Computed values

Formula & Space group & System & Theory & Remark & Result & experiment \\
\hline
cubic titanium & Fm-3m & - & PET-OMat-S (machine-learned potential) & - & bulk modulus B 85 GPa & Ti (hcp alpha phase, P63/mmc): bulk modulus 114 GPa (compression experiment) \\
rhombohedral P$_{2}$PbSi & R3m & - & DFT-HSE06 & - & calculated band gap E$_{g}$ 0.80 eV & - \\
monoclinic Al$_{2}$Be$_{2}$CuZn & Pm & - & DFT-PBE & - & V/N 13.7 Å^3/atom & - \\
trigonal Pb$_{3}$Se$_{2}$Te & P-3m1 & -1.5% biaxial strain in the (0001) plane & DFT-r2SCAN & - & calculated band gap E$_{g}$ 0.55 eV & - \\
tetragonal FeNiPt$_{2}$ & P4/mmm & +0.75% shear strain between [100] and [001] & DFT-PBE & - & N(E) within ~0.2 eV of E$_{F}$ 0.812 states/eV per atom; average Fermi velocity 3.599 10⁵ m/s; spin polarisation near the Fermi level -54.49 %; largest atomic spin magnetic moment 3.144 μB; elastic strain energy 0.252 meV per atom; τ 0.809 GPa & - \\
BiSbGa2Te6 & - & sheet & HSE06@PBE & doubtful & electron affinity χ 4.39 eV & - \\
corundum-type indium sesquioxide & R-3c & +1% biaxial strain in the (11-20) plane & HSE06@PBE & - & calculated band gap E$_{g}$ 2.56 eV & unstrained In2O3 (corundum type, R-3c): band gap 3.0 eV (approximate) \\
hexagonal Mn$_{2}$Ti & P6$_{3}$/mmc & +2% biaxial strain in the (0001) plane, other dimensions held & DFT-PBE & - & N(E) within ~0.4 eV of E$_{F}$ 1.399 states/eV per atom; elastic strain energy 14.64 meV per atom; mean in-plane stress σ$_{∥}$ (positive = tensile) 9.038 GPa & - \\
ruthenium iron telluride RuFeTe4 & P2/m & - & DFT (LDA) & - & bulk modulus B 123 GPa & - \\
orthorhombic CaO$_{4}$Zn$_{3}$ & Fmm2 & I-4 order & DFT-PBEsol & doubtful: it relaxed to a cell whose proportions differ from the given one's by over 8% & V/N 13.0 Å^3/atom & - \\
3C-carborundum & F-43m & +2% uniaxial strain along [001] & MACE-MPA-0 (machine-learned potential) & - & V/N 10.6 Å^3/atom & unstrained SiC (F-43m): volume 10.35 Å³/atom (diffraction) \\
akimotoite (magnesium metasilicate) & R-3 & - & MACE-MPA-0 (machine-learned potential) & - & V/N 9.0 Å^3/atom & volume 8.75 Å³/atom (diffraction) \\
LaGeNO2 & I212121 & - & DFT-r2SCAN & - & crystal density 7.359 g/cm3; ⟨d$_{NN}$⟩ 2.046 Å; cell length a 5.483 Å; lattice constant b 5.521 Å; lattice constant c 7.678 Å; average distance from the Ge site to its 6 nearest neighbors 1.957 Å & - \\
tetragonal ordered Ba0.5Ca0.5TiO3 & P4/mmm, No. 123 & uniaxial [001] strain of +2% & PW91 & - & calculated lowest direct bandgap 1.843 eV & - \\
monoclinic CHf$_{3}$N$_{2}$ & C2/m & - & DFT-PBEsol & - & calculated band gap E$_{g}$ 0.00 eV & - \\
monoclinic AlBiGa$_{2}$P$_{4}$ & Pm & - & GFN1-xTB (tight binding) & - & wavenumber of the lowest-lying optical phonon at the Brillouin zone centre (negative if imaginary) 54.26 1/cm & - \\
NaICl2 & R-3m & - & PBEsol+D3(BJ) & doubtful: the cell is unstable against strain in DFT & elastic stiffness c11 17.08 GPa; elastic stiffness c12 29.26 GPa; elastic stiffness c13 9.87 GPa; elastic stiffness c33 30.84 GPa; elastic stiffness c44 11.84 GPa & - \\
tetragonal BIn$_{2}$Sb$_{3}$ & I-4m2 & - & DFT (LDA) & - & V/N 27.3 Å^3/atom & - \\
orthorhombic HfNbSi$_{2}$ & Pmc2$_{1}$ & - & DFT-PBEsol & doubtful: it includes the strain energy of another functional's geometry & formation enthalpy -0.75 eV per atom & - \\
hexagonal BiInLa$_{2}$O$_{6}$ & P-6m2 & - & DFT-PBE & - & directionally averaged hole effective mass (harmonic mean) 1.157 m₀ & - \\
orthorhombic AsBrCuGa & I2$_{1}$2$_{1}$2$_{1}$ & - & DFT-HSE06 & - & calculated band gap E$_{g}$ 1.00 eV & - \\
trigonal Ga$_{4}$S$_{2}$SeTe & P3m1 & - & PBEsol0 & - & calculated band gap E$_{g}$ 1.65 eV & - \\
Zr2GeSiO8 & R3m & at 1.5 GPa & HSE06@PBE & - & calculated lowest direct bandgap 6.285 eV & - \\
S$_{3}$Sb$_{2}$Sc$_{2}$Te$_{3}$ & - & free-standing 2D crystal & HSEsol & doubtful & electron affinity χ 4.09 eV & - \\
cubic NSc$_{3}$Y & Pm-3m & - & MACE-MPA-0 (machine-learned potential) & - & modulus of rigidity (Hill average) 36.50 GPa; polycrystalline Young's modulus (Hill) 91.82 GPa; elastic stiffness c11 92.95 GPa; elastic stiffness c12 48.21 GPa; elastic stiffness c44 50.69 GPa; isotropic Poisson ratio (VRH) 0.258 & - \\
iridium & - & - & DFT-PBE & - & N(E) within ~0.2 eV of E$_{F}$ 0.957 states/eV per atom; average Fermi velocity 7.625 10⁵ m/s; modulus of rigidity (Hill average) 214.7 GPa; polycrystalline Young's modulus (Hill) 535.4 GPa; elastic stiffness c11 569.0 GPa; elastic stiffness c12 244.4 GPa & shear modulus 209.6 GPa (polycrystal, 293 K), Young's modulus 530 GPa (fcc, approximate), C11 600 GPa (fcc, 298 K, adiabatic), C12 249 GPa (fcc) \\
trigonal Mo$_{2}$S$_{3}$Se & P3m1 & +1.5% uniaxial strain along [1-100] & GFN1-xTB (tight binding) & doubtful: it relaxed to a cell whose proportions differ from the given one's by over 8%; without LO-TO splitting & highest phonon wavenumber at q = 0 (without LO–TO splitting) 395 1/cm & - \\
germanium(II) selenide & - & free-standing 2D crystal, +1.5% biaxial strain in its plane & DFT-PBE & without LO-TO splitting & highest phonon wavenumber at q = 0 (without LO–TO splitting) 234 1/cm & - \\
rhombohedral AgAu$_{4}$In & R3 & -1% biaxial strain in the (0001) plane & DFT-PBEsol & - & N(E) within ~0.2 eV of E$_{F}$ 0.291 states/eV per atom; mean in-plane stress σ$_{∥}$ (positive = tensile) -2.255 GPa & - \\
tetragonal Ge$_{2}$HfO$_{8}$Zr & I-4m2 & -4.5% biaxial strain in the (001) plane, other dimensions held & DFT-PBEsol & - & wavenumber of the lowest-lying optical phonon at the Brillouin zone centre (negative if imaginary) -129.3 1/cm; mean high-frequency relative permittivity 4.353; static refractive index n(0) averaged over directions 2.086; n$_{e}$ − n$_{o}$ 0.090 & - \\
NbP & P63/mmc & started as NiAs type & DFT-PBE & - & N(E) within ~0.2 eV of E$_{F}$ 0.405 states/eV per atom & - \\
tetragonal bismuth oxytelluride & I4/mmm & - & DFT (LDA) & - & N(E) within ~0.2 eV of E$_{F}$ 0.048 states/eV per atom & - \\